Calculated properties

Formula	Space group	Method	Result	experiment
La6Co13In	I4/mcm	r2SCAN meta-GGA	magnetisation 0.63 T; spin polarisation at Fermi level -24 %	-
Au6GaSb2	C2/m	r2SCAN meta-GGA	resistivity times mean free path along worst axis 20.2 ×10⁻¹⁶ Ω m²	-
K2CeCl8	C2/m	r2SCAN + SOC	valence spin splitting 0.00 meV; valence spin splitting coefficient α 0.00 eV Å; conduction spin splitting 0.00 meV; conduction spin splitting coefficient α 0.00 eV Å	-
Cu2PuO2(PO4)2	C2/m	r2SCAN meta-GGA	hole mass (along c) 2.6 m_e; hole mass (along b) 3.2 m_e	-
V5Cu	Cmmm	r2SCAN meta-GGA	mean Bader charge (V) 0.21 e; mean Bader charge (Cu) -1.03 e	-
Rb2LaPaTe4	P2/m	r2SCAN+rVV10	energy of formation -1.43 eV/atom	-
CaYCuTe3	P21/m	r2SCAN+rVV10	elastic constant (C46) 1.0 GPa	-
Sr8As5H	I-4	r2SCAN+rVV10 shifted to the HSE06 gap	refractive index at 589 nm (across c) 3.23; refractive index at 589 nm (along c) 3.37	-
Cu3V2F12·12H2O	P-1	r2SCAN+U	volume 8.5 Å³/atom	volume = 8.74 Å³/atom (293 K, diffraction)
C17H16O4S2	C2/c	r2SCAN+rVV10	energy above hull 240 meV/atom; cohesive energy 4.92 eV/atom; density 1.53 g/cm³	-
Rh2MnSi	Fm-3m	r2SCAN meta-GGA	colour CIELAB (L*) 72; colour CIELAB (a*) 2; colour CIELAB (b*) 1; colour CIELAB (C*) 2	-
Fr2Rh3O4	Fmmm	r2SCAN meta-GGA	permittivity at 633 nm (ε1) 0.46; permittivity at 633 nm (ε2) 2.2	-